KBO₂ (space group Cmc2₁) | HSE06 | calculated band-gap energy 5.83 eV
CaSO4 (space group I41/amd) | an optimally tuned hybrid | calculated band-gap energy 10.39 eV
Li₂SnF₆ (space group R-3) | HSE06 | calculated band-gap energy 7.69 eV
La₃SbO₃ (space group C2/m) | HSE06 | calculated band-gap energy 1.31 eV
ZrMnFe (space group Imma) | PBEsol | calculated band-gap energy 0.00 eV
LiTcO₄ (space group C2/c) | r2SCAN | calculated band-gap energy 3.49 eV
smithsonite (ZnCO3) (space group R-3c) | HSE06 | calculated band-gap energy 5.83 eV
Be₄BN (space group I4₁/amd) | r2SCAN | calculated band-gap energy 0.75 eV
Sr2CdTeO6 (space group P21/c) | HSE06 | calculated band-gap energy 3.53 eV; vs experiment: band gap 3.8 eV (powder, diffuse reflectance)
NaCa₂Ta₃O₁₀ (space group I-4m2) | r2SCAN+rVV10 | calculated band-gap energy 2.69 eV
LiEuF3 (space group P63/mmc) | r2SCAN+rVV10 | calculated band-gap energy 0.00 eV
Co₂(TeO₃)Cl₂ (space group P2₁/m) | r2SCAN+U+rVV10 | calculated band-gap energy 3.11 eV
K₆PBr₃ (space group R-3) | r2SCAN | calculated band-gap energy 0.51 eV
KBC₄N₄ (space group I4₁/a) | HSE06 | calculated band-gap energy 7.85 eV
Na₂Hg₂S₃ (space group I2₁3) | HSE06 | calculated band-gap energy 2.28 eV
Ba3In2Sn2 (space group Pmma) | r2SCAN | calculated band-gap energy 0.00 eV